Relaxed structures from a DFT study of interstitial Mo in Si2ON2 (Cmc21)

They can include metastable forms and reference structures, such as a clean host or a free molecule. Learned potentials proposed many of the starting structures, and made any amorphous part.

A periodic cell (MoN32O16Si32, charge -2, net moment 2 μB), relaxed in HSE06 with forces of up to 0.16 eV/Å left:
81
Lattice="8.8846 -5.5009 0 -8.8846 -5.5009 0 0 -5.5009 -9.712" pbc="T T T"
O -0.022 -15.213 -9.504
O -4.486 -12.563 -9.509
O 4.47 -12.591 -9.5
O -0.004 -9.913 -9.513
N -2.569 -14.421 -8.994
N 2.516 -14.409 -8.963
N -1.981 -11.676 -8.969
N 1.982 -11.661 -8.955
N 6.986 -11.664 -9.008
N -7.013 -11.649 -8.978
N -2.47 -8.909 -8.973
N 2.451 -8.891 -8.961
O -0.034 -7.465 -7.463
Si -1.586 -11.83 -7.306
Si 1.587 -11.815 -7.294
Si -5.969 -9.074 -7.277
Si 5.946 -9.093 -7.302
Si -2.81 -9.021 -7.291
Si 2.78 -8.994 -7.278
Si -1.316 -6.385 -7.328
Si 1.23 -6.363 -7.31
O 0.001 -12.215 -7.097
O -4.387 -9.356 -7.067
O 4.36 -9.318 -7.049
Mo -0.015 -4.229 -6.901
N -2.509 -13.069 -6.56
N -1.915 -10.311 -6.553
N 6.847 -10.348 -6.581
N -2.461 -7.519 -6.55
N 2.526 -13.038 -6.542
N -6.876 -10.296 -6.509
N 1.898 -10.294 -6.543
N 2.401 -7.497 -6.537
Si -1.585 -10.153 -4.873
Si 1.565 -10.145 -4.863
Si -6.01 -7.425 -4.856
Si -2.838 -7.352 -4.897
Si 2.831 -7.357 -4.894
Si 6.014 -7.449 -4.877
Si -1.232 -4.615 -4.805
Si 1.286 -4.633 -4.783
O 4.433 -7.127 -4.658
O -0.011 -9.867 -4.595
O -4.432 -7.098 -4.624
N -1.984 -11.66 -4.128
N 1.97 -11.648 -4.112
N -6.461 -8.903 -4.116
N -2.491 -8.894 -4.136
N 2.468 -8.888 -4.123
N 6.469 -8.922 -4.132
N -1.888 -6.156 -4.129
N 1.918 -6.154 -4.102
O 0.022 -4.457 -3.651
Si -2.885 -9.033 -2.471
Si 2.87 -9.036 -2.459
Si -1.539 -6.295 -2.461
Si 7.291 -6.303 -2.458
Si -2.844 -3.568 -2.483
Si 2.833 -3.551 -2.463
Si -7.313 -6.294 -2.444
Si 1.542 -6.292 -2.442
O 4.448 -9.357 -2.261
O -0.011 -12.076 -2.23
O -4.461 -9.339 -2.247
O 0 -6.697 -2.087
N -1.978 -10.291 -1.704
N 1.955 -10.284 -1.684
N 6.4 -7.561 -1.699
N -6.426 -7.549 -1.679
N -2.505 -7.537 -1.702
N 2.499 -7.54 -1.684
N -2.002 -4.826 -1.666
N 2.003 -4.82 -1.651
Si -2.914 -7.401 -0.037
Si 2.894 -7.402 -0.019
Si -1.588 -4.671 -0.02
Si 1.582 -4.66 -0.009
Si -7.317 -4.642 -0.005
Si 7.279 -4.649 -0.026
Si -2.829 -1.898 -0.018
Si 2.808 -1.875 0.001

A periodic cell (MoN32O16Si32, charge +3, net moment 1 μB), relaxed in HSE06 with forces of up to 0.25 eV/Å left:
81
Lattice="8.8846 -5.5009 0 -8.8846 -5.5009 0 0 -5.5009 -9.712" pbc="T T T"
O 0.002 -15.241 -9.584
O 0.002 -9.797 -9.455
O -4.415 -12.63 -9.422
O 4.42 -12.629 -9.421
Mo 0.005 -13.224 -9.042
N -1.77 -11.753 -9.01
N 1.776 -11.752 -9.007
N -6.914 -11.672 -8.963
N 6.919 -11.673 -8.964
N -2.509 -8.952 -8.975
N 2.512 -8.951 -8.975
N -2.228 -14.319 -8.922
N 2.233 -14.319 -8.922
Si -6.064 -9.073 -7.261
Si -2.903 -9.059 -7.303
Si 2.908 -9.058 -7.303
Si 6.069 -9.074 -7.261
Si -1.569 -6.336 -7.279
Si 1.574 -6.336 -7.278
O 0.004 -12.231 -7.2
Si -1.643 -11.8 -7.243
Si 1.649 -11.799 -7.241
O -4.488 -9.408 -7.18
O 4.493 -9.407 -7.181
O 0.002 -6.678 -7.103
N -2.507 -13.057 -6.514
N 2.512 -13.057 -6.513
N -6.981 -10.314 -6.527
N -1.968 -10.305 -6.54
N 1.975 -10.304 -6.539
N 6.985 -10.314 -6.527
N -2.521 -7.563 -6.543
N 2.527 -7.563 -6.541
Si -1.574 -10.16 -4.853
Si 1.579 -10.16 -4.852
Si -2.861 -7.41 -4.859
Si 2.866 -7.409 -4.858
Si -5.987 -7.412 -4.828
Si 5.992 -7.413 -4.829
Si -1.551 -4.661 -4.842
Si 1.556 -4.661 -4.842
O 0.002 -9.838 -4.664
O -4.424 -7.064 -4.595
O 4.429 -7.063 -4.595
O 0.003 -4.292 -4.579
N -1.927 -11.682 -4.115
N 1.932 -11.682 -4.114
N -6.361 -8.937 -4.113
N -2.512 -8.93 -4.115
N 2.516 -8.93 -4.116
N 6.365 -8.938 -4.112
N -1.881 -6.197 -4.109
N 1.886 -6.196 -4.107
Si -2.903 -9.09 -2.46
Si 2.907 -9.09 -2.461
Si -7.311 -6.344 -2.445
Si -1.557 -6.343 -2.436
Si 1.562 -6.343 -2.435
Si 7.315 -6.344 -2.446
Si -2.868 -3.588 -2.441
Si 2.872 -3.587 -2.441
O -4.454 -9.42 -2.153
O 4.458 -9.421 -2.153
O 0.002 -12.112 -2.148
O 0.002 -6.742 -2.008
N -1.979 -10.331 -1.693
N 1.984 -10.33 -1.694
N -6.381 -7.577 -1.677
N -2.515 -7.577 -1.699
N 2.521 -7.577 -1.698
N 6.385 -7.577 -1.678
N -1.921 -4.828 -1.69
N 1.926 -4.828 -1.69
Si -2.878 -7.413 -0.051
Si -7.257 -4.722 -0.054
Si 7.262 -4.722 -0.053
Si 2.882 -7.412 -0.05
Si -1.544 -4.625 -0.041
Si 1.549 -4.625 -0.041
Si -2.881 -1.937 -0.016
Si 2.886 -1.936 -0.016

A periodic cell (MoN32O16Si32, charge +3, net moment 3 μB), relaxed in HSE06 with forces of up to 0.16 eV/Å left:
81
Lattice="8.8846 -5.5009 0 -8.8846 -5.5009 0 0 -5.5009 -9.712" pbc="T T T"
O 0.003 -15.323 -9.66
O 0.002 -9.815 -9.455
O -4.415 -12.645 -9.421
O 4.42 -12.645 -9.42
Mo 0.005 -13.199 -8.995
N -1.78 -11.766 -8.993
N 1.785 -11.765 -8.992
N -6.904 -11.684 -8.962
N 6.909 -11.686 -8.963
N -2.51 -8.961 -8.971
N 2.514 -8.96 -8.971
N -2.217 -14.338 -8.921
N 2.22 -14.337 -8.921
Si -6.072 -9.075 -7.263
Si 6.077 -9.076 -7.263
Si -2.915 -9.044 -7.301
Si 2.919 -9.042 -7.301
Si -1.568 -6.334 -7.283
Si 1.573 -6.334 -7.282
O 0.003 -12.131 -7.193
Si -1.663 -11.767 -7.223
Si 1.668 -11.766 -7.221
O -4.497 -9.399 -7.178
O 4.501 -9.398 -7.177
O 0.002 -6.675 -7.097
N -2.492 -13.057 -6.514
N 2.497 -13.056 -6.513
N -6.984 -10.312 -6.528
N -1.99 -10.283 -6.526
N 1.996 -10.282 -6.526
N 6.989 -10.313 -6.527
N -2.528 -7.552 -6.544
N 2.533 -7.552 -6.542
Si -2.87 -7.407 -4.862
Si 2.875 -7.406 -4.861
Si -1.576 -10.149 -4.844
Si 1.58 -10.149 -4.844
Si -5.994 -7.413 -4.827
Si 5.999 -7.414 -4.828
Si -1.551 -4.663 -4.843
Si 1.556 -4.663 -4.843
O 0.002 -9.834 -4.664
O -4.433 -7.066 -4.6
O 4.438 -7.065 -4.6
O 0.002 -4.297 -4.583
N -1.924 -11.679 -4.121
N 1.929 -11.679 -4.12
N -6.369 -8.936 -4.11
N -2.513 -8.922 -4.111
N 2.518 -8.921 -4.112
N 6.374 -8.936 -4.11
N -1.901 -6.191 -4.111
N 1.906 -6.19 -4.11
Si -2.903 -9.092 -2.458
Si 2.908 -9.091 -2.459
Si 7.315 -6.346 -2.451
Si -7.311 -6.346 -2.45
Si -1.561 -6.34 -2.444
Si 1.566 -6.34 -2.443
Si -2.866 -3.587 -2.439
Si 2.87 -3.586 -2.439
O 0.002 -12.123 -2.165
O -4.455 -9.412 -2.155
O 4.459 -9.412 -2.155
O 0.002 -6.703 -2.071
N -2.003 -10.345 -1.697
N 2.007 -10.344 -1.698
N -6.385 -7.579 -1.677
N -2.498 -7.585 -1.689
N 2.503 -7.584 -1.688
N 6.39 -7.58 -1.678
N -1.934 -4.834 -1.684
N 1.939 -4.834 -1.684
Si -7.272 -4.745 -0.065
Si 7.277 -4.745 -0.064
Si -2.879 -7.429 -0.045
Si 2.885 -7.428 -0.045
Si -1.546 -4.634 -0.039
Si 1.551 -4.633 -0.039
Si -2.88 -1.948 -0.017
Si 2.885 -1.947 -0.017

A periodic cell (MoN32O16Si32, charge +4, net moment 2 μB), relaxed in DD-RSH-CAM with forces of up to 0.11 eV/Å left:
81
Lattice="8.8846 -5.5009 0 -8.8846 -5.5009 0 0 -5.5009 -9.712" pbc="T T T"
Si -2.764 -7.392 -9.704
Si 2.784 -7.392 -9.703
O 0.01 -14.984 -9.567
Mo 0.011 -12.57 -9.568
O 0.01 -10.432 -9.564
O -4.51 -12.624 -9.454
O 4.531 -12.624 -9.457
N -1.888 -11.789 -8.996
N 1.909 -11.788 -8.994
N -2.489 -14.424 -8.921
N 2.508 -14.424 -8.921
N -7.015 -11.645 -8.941
N 7.035 -11.645 -8.942
N -2.358 -8.911 -8.923
N 2.378 -8.91 -8.924
O 0.01 -12.286 -7.444
Si -2.803 -9.059 -7.255
Si 2.823 -9.059 -7.255
Si -1.628 -11.865 -7.219
Si 1.648 -11.864 -7.219
Si -5.951 -9.104 -7.246
Si 5.97 -9.105 -7.246
Si -1.545 -6.297 -7.244
Si 1.565 -6.297 -7.244
O -4.373 -9.364 -7.112
O 4.392 -9.364 -7.112
O 0.01 -6.548 -6.987
N -2.501 -13.093 -6.496
N 2.521 -13.093 -6.496
N -1.902 -10.352 -6.528
N 1.922 -10.352 -6.528
N -6.869 -10.321 -6.488
N 6.888 -10.322 -6.488
N -2.428 -7.575 -6.51
N 2.448 -7.574 -6.509
Si -1.557 -10.196 -4.827
Si 1.577 -10.195 -4.827
Si -5.96 -7.427 -4.816
Si -2.832 -7.432 -4.848
Si 2.852 -7.431 -4.848
Si 5.981 -7.427 -4.816
Si -1.559 -4.658 -4.834
Si 1.579 -4.657 -4.834
O 0.01 -9.941 -4.626
O -4.394 -7.14 -4.621
O 4.415 -7.141 -4.621
O 0.01 -4.368 -4.627
N -1.981 -11.684 -4.083
N 2.001 -11.683 -4.083
N -6.374 -8.928 -4.078
N -2.444 -8.929 -4.087
N 2.463 -8.929 -4.087
N 6.394 -8.929 -4.077
N -1.907 -6.188 -4.072
N 1.927 -6.187 -4.071
Si -2.839 -9.105 -2.438
Si 2.858 -9.104 -2.438
Si -7.313 -6.33 -2.429
Si -1.611 -6.313 -2.424
Si 1.629 -6.312 -2.424
Si 7.333 -6.33 -2.429
Si -2.893 -3.54 -2.428
Si 2.912 -3.54 -2.428
O 0.01 -12.096 -2.206
O -4.408 -9.287 -2.158
O 4.426 -9.285 -2.158
O 0.009 -6.63 -1.957
N -1.949 -10.333 -1.652
N 1.968 -10.333 -1.652
N -2.009 -4.828 -1.662
N 2.027 -4.828 -1.662
N -6.433 -7.579 -1.645
N -2.391 -7.612 -1.602
N 2.408 -7.611 -1.601
N 6.454 -7.58 -1.646
Si -3.001 -7.512 -0.012
Si 3.021 -7.511 -0.011
Si -1.639 -4.669 -0.034
Si 1.658 -4.668 -0.034
Si -7.3 -4.638 -0.005
Si 7.32 -4.639 -0.005

A periodic cell (MoN32O16Si32, charge +3, net moment 1 μB), relaxed in DD-RSH-CAM with forces of up to 0.13 eV/Å left:
81
Lattice="8.8846 -5.5009 0 -8.8846 -5.5009 0 0 -5.5009 -9.712" pbc="T T T"
O 0.002 -15.279 -9.607
O -4.416 -12.694 -9.46
O 4.421 -12.694 -9.459
O 0.002 -9.867 -9.499
Mo 0.01 -13.242 -9.018
N -1.796 -11.758 -8.995
N 1.801 -11.757 -8.993
N -6.89 -11.67 -8.95
N 6.895 -11.671 -8.951
N -2.476 -8.947 -8.96
N 2.48 -8.945 -8.959
N -2.214 -14.327 -8.909
N 2.213 -14.324 -8.908
Si -6.063 -9.063 -7.255
Si 6.067 -9.063 -7.256
Si -2.898 -9.048 -7.3
Si 2.903 -9.046 -7.299
Si -1.573 -6.324 -7.274
Si 1.577 -6.324 -7.273
O 0.004 -12.166 -7.224
Si -1.646 -11.79 -7.236
Si 1.652 -11.788 -7.234
O -4.486 -9.334 -7.204
O 4.49 -9.334 -7.202
O 0.002 -6.598 -7.125
N -2.469 -13.063 -6.5
N 2.474 -13.062 -6.499
N -6.936 -10.319 -6.514
N -2.005 -10.312 -6.527
N 2.011 -10.31 -6.526
N 6.94 -10.32 -6.514
N -2.484 -7.571 -6.531
N 2.489 -7.569 -6.53
Si -2.858 -7.421 -4.857
Si 2.864 -7.42 -4.857
Si -1.578 -10.173 -4.85
Si 1.583 -10.171 -4.848
Si -5.994 -7.424 -4.825
Si 5.999 -7.425 -4.825
Si -1.56 -4.673 -4.841
Si 1.564 -4.672 -4.841
O 0.003 -9.92 -4.708
O -4.427 -7.142 -4.638
O 4.432 -7.141 -4.638
O 0.002 -4.372 -4.622
N -1.967 -11.674 -4.097
N 1.973 -11.673 -4.097
N -6.403 -8.927 -4.095
N -2.467 -8.923 -4.102
N 2.471 -8.921 -4.101
N 6.408 -8.928 -4.096
N -1.934 -6.185 -4.096
N 1.939 -6.184 -4.095
Si -2.888 -9.078 -2.458
Si 2.893 -9.078 -2.457
Si -7.307 -6.333 -2.439
Si -1.565 -6.328 -2.437
Si 1.57 -6.327 -2.437
Si 7.311 -6.334 -2.44
Si -2.868 -3.576 -2.437
Si 2.872 -3.575 -2.437
O 0.002 -12.05 -2.187
O -4.446 -9.343 -2.198
O 4.451 -9.344 -2.197
O 0.002 -6.643 -2.084
N -2.01 -10.337 -1.677
N 2.014 -10.336 -1.676
N -6.415 -7.582 -1.665
N -2.464 -7.589 -1.678
N 2.47 -7.588 -1.678
N 6.419 -7.583 -1.665
N -1.971 -4.837 -1.672
N 1.976 -4.836 -1.671
Si -2.873 -7.429 -0.046
Si 2.878 -7.427 -0.046
Si -7.263 -4.73 -0.047
Si 7.266 -4.729 -0.047
Si -1.55 -4.638 -0.04
Si 1.554 -4.636 -0.039
Si -2.873 -1.946 -0.015
Si 2.879 -1.946 -0.014

A periodic cell (MoN32O16Si32, charge +3, net moment 3 μB), relaxed in DD-RSH-CAM with forces of up to 0.27 eV/Å left:
81
Lattice="8.8846 -5.5009 0 -8.8846 -5.5009 0 0 -5.5009 -9.712" pbc="T T T"
O 0.002 -15.339 -9.671
O -4.413 -12.704 -9.459
O 4.42 -12.705 -9.458
O 0.003 -9.878 -9.501
Mo 0.01 -13.216 -8.976
N -1.796 -11.769 -8.982
N 1.802 -11.768 -8.982
N -6.882 -11.677 -8.952
N 6.888 -11.679 -8.953
N -2.479 -8.955 -8.958
N 2.483 -8.953 -8.957
N -2.196 -14.339 -8.906
N 2.195 -14.335 -8.905
Si -6.069 -9.064 -7.256
Si 6.073 -9.065 -7.257
Si -2.906 -9.037 -7.298
Si 2.911 -9.035 -7.297
Si -1.572 -6.323 -7.279
Si 1.577 -6.322 -7.279
O 0.003 -12.092 -7.221
Si -1.659 -11.762 -7.221
Si 1.665 -11.759 -7.219
O -4.492 -9.328 -7.2
O 4.496 -9.327 -7.198
O 0.002 -6.596 -7.123
N -2.455 -13.063 -6.503
N 2.46 -13.061 -6.502
N -6.943 -10.317 -6.516
N -2.019 -10.293 -6.516
N 2.023 -10.291 -6.515
N 6.947 -10.319 -6.516
N -2.491 -7.561 -6.532
N 2.495 -7.559 -6.531
Si -2.864 -7.419 -4.859
Si 2.87 -7.418 -4.859
Si -1.579 -10.163 -4.842
Si 1.584 -10.161 -4.841
Si -6.001 -7.424 -4.825
Si 6.007 -7.425 -4.826
Si -1.56 -4.674 -4.841
Si 1.564 -4.673 -4.841
O 0.002 -9.913 -4.705
O -4.434 -7.144 -4.642
O 4.44 -7.144 -4.642
O 0.002 -4.377 -4.623
N -1.962 -11.672 -4.103
N 1.968 -11.671 -4.103
N -6.408 -8.927 -4.094
N -2.471 -8.916 -4.098
N 2.475 -8.914 -4.097
N 6.412 -8.928 -4.094
N -1.946 -6.182 -4.097
N 1.951 -6.18 -4.096
Si -2.888 -9.081 -2.455
Si 2.893 -9.081 -2.454
Si -7.307 -6.336 -2.444
Si -1.568 -6.328 -2.442
Si 1.572 -6.327 -2.442
Si 7.311 -6.337 -2.444
Si -2.866 -3.577 -2.436
Si 2.871 -3.576 -2.436
O 0.002 -12.059 -2.201
O -4.448 -9.338 -2.198
O 4.452 -9.339 -2.198
O 0.002 -6.622 -2.123
N -2.028 -10.35 -1.68
N 2.031 -10.349 -1.68
N -6.417 -7.585 -1.663
N -2.455 -7.594 -1.67
N 2.46 -7.593 -1.67
N 6.421 -7.587 -1.664
N -1.978 -4.843 -1.668
N 1.983 -4.841 -1.668
Si -7.275 -4.747 -0.058
Si 7.279 -4.747 -0.057
Si -2.872 -7.44 -0.04
Si 2.878 -7.438 -0.04
Si -1.552 -4.646 -0.037
Si 1.557 -4.644 -0.037
Si -2.874 -1.954 -0.014
Si 2.88 -1.953 -0.014

A periodic cell (MoN32O16Si32, charge +1, net moment 5 μB), relaxed in HSE06 with forces of up to 0.10 eV/Å left:
81
Lattice="8.8846 -5.5009 0 -8.8846 -5.5009 0 0 -5.5009 -9.712" pbc="T T T"
Mo -4.432 -10.335 -9.687
O -0.001 -15.319 -9.481
O -4.432 -12.638 -9.469
O 4.452 -12.572 -9.482
O 0.021 -9.817 -9.481
N -2.48 -14.43 -8.964
N 2.522 -14.423 -8.976
N -6.926 -11.669 -8.976
N -1.938 -11.669 -8.976
N 1.945 -11.667 -8.97
N 6.96 -11.667 -8.97
N -2.502 -8.922 -8.977
N 2.5 -8.928 -8.964
Si -1.566 -11.808 -7.293
Si 1.57 -11.8 -7.295
Si 2.883 -9.061 -7.291
Si 6.02 -9.06 -7.292
Si -6.02 -9.04 -7.27
Si -2.845 -9.04 -7.271
Si -1.55 -6.3 -7.294
Si 1.585 -6.307 -7.293
O 0.002 -12.128 -7.058
O 4.452 -9.391 -7.057
O 0.018 -6.628 -7.058
O -4.433 -9.328 -7.035
N -2.496 -13.044 -6.551
N 2.515 -7.543 -6.552
N 2.487 -13.04 -6.538
N -6.925 -10.298 -6.543
N -1.941 -10.298 -6.543
N 1.949 -10.296 -6.545
N 6.954 -10.296 -6.547
N -2.467 -7.54 -6.538
Si -1.563 -10.147 -4.869
Si 1.571 -10.149 -4.876
Si -6.003 -7.393 -4.869
Si -2.861 -7.392 -4.868
Si 2.884 -7.392 -4.88
Si 6.021 -7.392 -4.878
Si -1.551 -4.648 -4.878
Si 1.583 -4.645 -4.868
O 0.005 -9.825 -4.627
O -4.432 -7.069 -4.639
O 4.452 -7.078 -4.623
O 0.015 -4.324 -4.627
N -1.941 -11.654 -4.118
N 1.959 -11.653 -4.117
N -6.377 -8.904 -4.117
N -2.487 -8.904 -4.117
N 2.49 -8.898 -4.132
N 6.415 -8.9 -4.132
N -1.938 -6.151 -4.116
N 1.962 -6.154 -4.119
Si 2.855 -9.042 -2.474
Si -7.31 -6.307 -2.455
Si -1.554 -6.308 -2.454
Si 1.582 -6.303 -2.451
Si 7.323 -6.304 -2.451
Si -2.837 -3.54 -2.474
Si -2.864 -9.059 -2.449
Si 2.883 -3.559 -2.449
O 0.008 -12.126 -2.195
O -4.433 -9.374 -2.196
O 4.452 -9.38 -2.246
O 0.013 -6.625 -2.195
N -1.942 -10.302 -1.692
N 1.953 -10.292 -1.693
N -6.386 -7.548 -1.692
N -2.479 -7.548 -1.692
N 2.505 -7.549 -1.689
N 6.399 -7.55 -1.688
N -1.934 -4.79 -1.694
N 1.962 -4.801 -1.691
Si -2.826 -7.442 -0.022
Si 2.878 -7.382 -0.021
Si -7.336 -4.659 -0.023
Si -1.529 -4.66 -0.024
Si 1.588 -4.66 -0.022
Si 7.317 -4.661 -0.024
Si -2.858 -1.881 -0.021
Si 2.847 -1.941 -0.023

A periodic cell (MoN32O16Si32, charge +1, net moment 5 μB), relaxed in DD-RSH-CAM:
81
Lattice="8.8846 -5.5009 0 -8.8846 -5.5009 0 0 -5.5009 -9.712" pbc="T T T"
Mo -4.452 -10.347 -9.686
O -0.023 -15.391 -9.519
O -4.453 -12.684 -9.517
O 4.432 -12.648 -9.525
O 0.002 -9.89 -9.519
N -2.469 -14.418 -8.953
N 2.472 -14.419 -8.963
N -6.907 -11.657 -8.962
N -1.997 -11.657 -8.961
N 1.963 -11.66 -8.957
N 6.902 -11.66 -8.956
N -2.491 -8.917 -8.964
N 2.449 -8.918 -8.951
Si -1.591 -11.798 -7.288
Si 1.558 -11.791 -7.292
Si 2.858 -9.051 -7.288
Si 6.007 -9.051 -7.289
Si -6.044 -9.032 -7.27
Si -2.861 -9.031 -7.271
Si -1.577 -6.29 -7.291
Si 1.572 -6.297 -7.289
O -0.017 -12.054 -7.098
O -4.452 -9.268 -7.085
O 4.433 -9.317 -7.093
O -0.002 -6.553 -7.098
N -2.48 -13.052 -6.535
N 2.433 -13.049 -6.525
N -6.908 -10.304 -6.529
N -1.996 -10.303 -6.53
N 1.968 -10.303 -6.529
N 6.897 -10.303 -6.53
N 2.46 -7.551 -6.536
N -2.453 -7.548 -6.524
Si -1.587 -10.157 -4.866
Si 1.56 -10.158 -4.871
Si -6.029 -7.403 -4.866
Si -2.876 -7.403 -4.865
Si 2.857 -7.402 -4.874
Si 6.007 -7.402 -4.873
Si -1.58 -4.658 -4.872
Si 1.567 -4.656 -4.866
O -0.013 -9.899 -4.666
O 4.432 -7.153 -4.66
O -4.453 -7.142 -4.678
O -0.007 -4.398 -4.666
N -1.994 -11.648 -4.103
N 1.975 -11.645 -4.101
N -6.432 -8.898 -4.104
N -2.472 -8.898 -4.105
N 2.439 -8.893 -4.112
N 6.425 -8.893 -4.113
N -1.995 -6.145 -4.099
N 1.974 -6.147 -4.105
Si 2.837 -9.032 -2.463
Si -2.857 -3.53 -2.464
Si -2.878 -9.051 -2.449
Si -7.322 -6.299 -2.448
Si -1.583 -6.299 -2.447
Si 1.565 -6.292 -2.448
Si 7.299 -6.292 -2.447
Si 2.859 -3.551 -2.448
O 4.433 -9.314 -2.258
O -0.01 -12.053 -2.23
O -4.452 -9.304 -2.234
O -0.009 -6.552 -2.231
N -1.998 -10.308 -1.676
N 1.975 -10.301 -1.675
N -6.438 -7.558 -1.678
N -2.466 -7.558 -1.677
N 2.448 -7.554 -1.675
N 6.417 -7.554 -1.675
N -1.995 -4.8 -1.676
N 1.978 -4.808 -1.675
Si -2.847 -7.447 -0.018
Si 2.852 -7.395 -0.019
Si -7.351 -4.665 -0.019
Si -1.553 -4.665 -0.02
Si 1.577 -4.669 -0.017
Si 7.288 -4.669 -0.018
Si -2.872 -1.894 -0.018
Si 2.827 -1.946 -0.019

A periodic cell (MoN32O16Si32, charge -1, atomic moments summing to 0.9 μB), relaxed in r2SCAN:
81
Lattice="8.8846 -5.5009 0 -8.8846 -5.5009 0 0 -5.5009 -9.712" pbc="T T T"
O -0.015 -15.335 -9.502
O -4.433 -12.589 -9.487
O 4.457 -12.608 -9.496
O -0.004 -9.877 -9.495
N -2.527 -14.466 -9.011
N 2.486 -14.395 -9.013
N -6.937 -11.651 -9.009
N -1.936 -11.726 -8.963
N 6.959 -11.726 -9.014
N 1.99 -11.647 -8.975
N -2.504 -8.966 -8.966
N 2.481 -8.891 -8.977
Si -1.552 -11.843 -7.308
Si 1.646 -11.779 -7.314
Si 6.015 -9.157 -7.333
Si -6.035 -9.082 -7.331
Si -2.892 -9.109 -7.299
Si 2.863 -9.01 -7.309
Si -1.568 -6.382 -7.329
Si 1.544 -6.298 -7.329
O 0.054 -12.145 -7.076
O -4.469 -9.448 -7.074
O 4.435 -9.34 -7.059
O -0.001 -6.77 -7.149
N 2.501 -13.062 -6.554
N 6.95 -10.382 -6.621
N -7.064 -10.255 -6.629
N 1.962 -10.273 -6.555
N -2.508 -7.604 -6.559
N 2.509 -7.502 -6.568
Mo -0.138 -14.574 -6.488
N -2.294 -13.203 -6.52
N -1.966 -10.364 -6.542
Si -1.577 -10.196 -4.866
Si 1.593 -10.138 -4.877
Si 6.051 -7.505 -4.853
Si -5.998 -7.433 -4.863
Si -2.826 -7.388 -4.873
Si 2.856 -7.324 -4.888
O 0.002 -9.866 -4.66
O 4.475 -7.092 -4.737
Si -1.229 -4.564 -4.678
Si 1.199 -4.494 -4.744
O -4.417 -7.093 -4.646
N 1.891 -6.113 -4.161
N -1.934 -11.718 -4.125
N 1.978 -11.65 -4.134
N 6.353 -8.992 -4.077
N -6.398 -8.912 -4.11
N -2.489 -8.939 -4.136
N 2.493 -8.871 -4.144
N -1.855 -6.187 -4.137
O 0.008 -4.49 -3.482
Si -2.858 -9.085 -2.464
Si 2.848 -9.025 -2.467
Si 7.319 -6.366 -2.453
Si -7.3 -6.309 -2.465
Si -1.521 -6.333 -2.458
Si 1.525 -6.263 -2.485
Si 2.878 -3.564 -2.461
Si -2.898 -3.623 -2.428
O 0.015 -12.153 -2.215
O -4.429 -9.389 -2.209
O 4.403 -9.386 -2.165
O 0.013 -6.735 -2.063
N -1.949 -10.349 -1.714
N 1.915 -10.279 -1.726
N -2.48 -7.585 -1.71
N 6.404 -7.609 -1.69
N -6.363 -7.538 -1.704
N 2.508 -7.51 -1.729
N 2.006 -4.81 -1.664
N -2.03 -4.883 -1.645
Si 2.879 -7.391 -0.063
Si -7.316 -4.645 -0.05
Si -2.868 -7.444 -0.048
Si -1.582 -4.706 -0.016
Si 7.299 -4.705 -0.043
Si 1.585 -4.649 -0.03
Si -2.861 -1.958 -0.03
Si 2.873 -1.891 -0.036
